According to r2SCAN, Ir3 Mg1 Ta2 [P4/mmm, tetragonal] has an elastic constant (C11) of 316 GPa, an elastic constant (C12) of 175 GPa, an elastic constant (C13) of 149 GPa, an elastic constant (C33) of 284 GPa, an elastic constant (C44) of 120 GPa and an elastic constant (C66) of 83.8 GPa.
At the r2SCAN+U+rVV10 level, Br6 Ca1 Cs2 V1 [R$\bar{3}$m, rhombohedral] shows a nearest neighbours (V–Br) of 2.63 Å, a nearest neighbours (Ca–Br) of 2.81 Å and a nearest neighbours (Cs–Br) of 3.85 Å.
According to r2SCAN+rVV10, C$_{6}$H$_{4}$Cl$_{2}$N$_{2}$NiS [Pmma, orthorhombic] has a largest spin moment within a sphere of 1.59 μB, a mean spin splitting in the top 1 eV of filled states of 0.003 eV, a mean spin splitting in the bottom 1 eV of empty states of 0.003 eV and a best other order less best altermagnet of 0.1 meV per magnetic atom.
At the r2SCAN+rVV10 level, C$_{16}$H$_{23}$N$_{3}$O$_{6}$ [P1, triclinic] shows an elastic constant (C44) of 6.7 GPa, an elastic constant (C55) of 10.6 GPa, an elastic constant (C66) of 3.1 GPa, an elastic constant (C14) of -1.3 GPa, an elastic constant (C15) of 4.3 GPa and an elastic constant (C16) of -2.0 GPa.
At the r2SCAN+rVV10 level, Ag1 N1 Te2 [Cmmm, orthorhombic] shows a permittivity at 633 nm (ε1) of -4.8 and a permittivity at 633 nm (ε2) of 3.3.
At the r2SCAN+rVV10 level, C$_{8}$H$_{8}$Br$_{2}$O [P2$_{1}$, monoclinic] shows a volume of 11.2 Å³ per atom. In experiments on it, the volume is 12.03 Å³/atom (298 K, diffraction).
According to r2SCAN+rVV10, Ba6 Ge1 O2 [C2/m, monoclinic] has a magnetisation of 0.001 T and a spin polarisation at Fermi level of 69 %.
At the r2SCAN level, Cr1 Ge2 La6 S14 [P1, triclinic] shows an elastic constant (C24) of 0.3 GPa, an elastic constant (C25) of -2.5 GPa, an elastic constant (C26) of -1.5 GPa, an elastic constant (C34) of -1.0 GPa, an elastic constant (C35) of 1.5 GPa and an elastic constant (C36) of 1.2 GPa.
According to r2SCAN+U, CaBiCrO5 [P21/c] has an elastic constant (C11) of 75.4 GPa, an elastic constant (C12) of 29.6 GPa, an elastic constant (C13) of 33.3 GPa, an elastic constant (C22) of 115 GPa, an elastic constant (C23) of 51.3 GPa and an elastic constant (C33) of 101 GPa.
According to r2SCAN, Sc5Pt6Al [Immm] has a resistivity times mean free path along worst axis of 13.1 ×10⁻¹⁶ Ω m².
According to r2SCAN+rVV10, C$_{7}$H$_{14}$NNaO$_{9}$P$_{2}$ [P$\bar{1}$, triclinic] has a bulk over shear modulus of 2.23, a longitudinal sound speed of 4.86 km/s, a transverse sound speed of 2.57 km/s, a mean sound speed of 2.88 km/s, a Debye temperature of 411 K and a minimum lattice thermal conductivity of 1.3 W/(m K).
According to r2SCAN, Al1 Cu4 Hf2 Zn1 [P$\bar{3}$m1, trigonal] has an absorption of a small sphere in water (400 to 700 nm) of 14 μm²/μm³ and an absorption of a small sphere in water (700 to 1350 nm) of 6.5 μm²/μm³.
According to r2SCAN, Pt1 Rh5 V2 [Amm2, orthorhombic] has an electrons per atom (filled shells, V 3d) of 3.8, a band centre from the Fermi level (filled shells, V 3d) of -2.35 eV, an electrons per atom (filled shells, Rh 4d) of 8.2, a band centre from the Fermi level (filled shells, Rh 4d) of -3.24 eV, an electrons per atom (filled shells, Pt 5d) of 8.8 and a band centre from the Fermi level (filled shells, Pt 5d) of -4.42 eV.
According to r2SCAN, Ag1 Ba1 Ge2 In1 [I$\bar{4}$m2, tetragonal] has a resistivity times mean free path along worst axis of 40.7 ×10⁻¹⁶ Ω m².
According to r2SCAN, Mn$_{3}$P$_{2}$ (trimanganese diphosphide) [P$\bar{4}$m2, tetragonal] has a nearest neighbours (Mn–P) of 2.39 Å.
According to r2SCAN + spin-orbit coupling, La3 Mg2 O14 Sb3 [R$\bar{3}$m, rhombohedral] has a r2SCAN gap with the coupling of 3.60 eV.
At the r2SCAN level, Ba3 Ge3 In2 [Cmcm, orthorhombic] shows a mean Bader charge (Ba) of 1.19 e, a mean Bader charge (In) of -0.02 e and a mean Bader charge (Ge) of -1.17 e.
At the r2SCAN+rVV10 level, Rb2NaAgSe2 [Ibam] shows an electron density of states mass of 0.23 m_e, an effective density of conduction states at 300 K of 2.8e+18 per cm³, a distance to the next conduction band of 1.33 eV, a hole mass of 1.5 m_e, a hole density of states mass of 2.3 m_e and an effective density of valence states at 300 K of 8.6e+19 per cm³.
At the r2SCAN level, Ge4 La2 Li1 Si2 [Cmmm, orthorhombic] shows an electrons per atom (filled shells, Ge 4p) of 2.6, a band centre from the Fermi level (filled shells, Ge 4p) of -2.88 eV, an electrons per atom (filled shells, Si 3p) of 2.8 and a band centre from the Fermi level (filled shells, Si 3p) of -2.54 eV.
According to r2SCAN, Rh4 Si1 Sn3 [Pm, monoclinic] has a states at Fermi level with spin-orbit coupling of 0.39 per eV per atom.
According to r2SCAN+rVV10 shifted to the HSE06 gap, Br9 Mg2 Rb3 Sn1 [P$\bar{3}$m1, trigonal] has a refractive index at long wavelengths of 1.90, an electronic permittivity of 3.60, a refractive index at 589 nm of 1.97, a birefringence at long wavelengths of 0.008, a birefringence at 589 nm of 0.005 and a Abbe number of 16.
According to r2SCAN, Mo4 S1 Zr9 [P6$_{3}$/mmc, hexagonal] has a permittivity at 633 nm (ε1) of 2.6 and a permittivity at 633 nm (ε2) of 29.
According to r2SCAN, Ca2MgPtO6 [C2/m] has a site moments (Pt) of 0.58 μB.
According to r2SCAN, As6 Sc1 Y5 [C2/m, monoclinic] has a mean Bader charge (Y) of 1.82 e, a mean Bader charge (Sc) of 1.71 e and a mean Bader charge (As) of -1.80 e.
At the r2SCAN+U shifted to the HSE06 gap level, Cr1 Mn1 O6 Sc2 [P2$_{1}$/c, monoclinic] shows a refractive index at long wavelengths of 2.18, an electronic permittivity of 4.74, a refractive index at 589 nm of 2.25, a birefringence at long wavelengths of 0.177, a birefringence at 589 nm of 0.213 and a Abbe number of 21.
At the r2SCAN level, Ir2 Mn1 Rh1 [P4/mmm, tetragonal] shows an interband ε2 (0.5 eV) of 182, an interband ε2 (0.75 eV) of 100, an interband ε2 (1 eV) of 69, an interband ε2 (1.25 eV) of 53, an interband ε2 (1.5 eV) of 47 and an interband ε2 (2 eV) of 32.
At the r2SCAN level, Ag6 Al3 La2 [P$\bar{6}$2m, hexagonal] shows a volume of 21.7 Å³ per atom.
At the r2SCAN level, Zr2Mn2C3 [C2/m] shows a largest spin moment within a sphere of 2.53 μB.
According to r2SCAN, Mg3CuAu12 [P4/mmm] has a plasma frequency of 7.23 eV, a rms Fermi velocity of 10.8 ×10⁵ m/s, a resistivity times mean free path of 10.5 ×10⁻¹⁶ Ω m², a lowest plasma frequency of 7.12 eV, a highest plasma frequency of 7.29 eV and a resistivity times mean free path along best axis of 10.4 ×10⁻¹⁶ Ω m².
According to r2SCAN, Ag2 Mn1 S4 Si1 [I$\bar{4}$2m, tetragonal] has a formation energy of -0.63 eV per atom.
At the r2SCAN + spin-orbit coupling level, Al3 Ga1 P4 [P$\bar{4}$3m, cubic] shows a r2SCAN gap with the coupling of 1.92 eV.
According to r2SCAN, Mg6 Pt2 Rh1 [P$\bar{3}$m1, trigonal] has a mean Bader charge (Mg) of 1.52 e, a mean Bader charge (Rh) of -1.85 e and a mean Bader charge (Pt) of -3.64 e.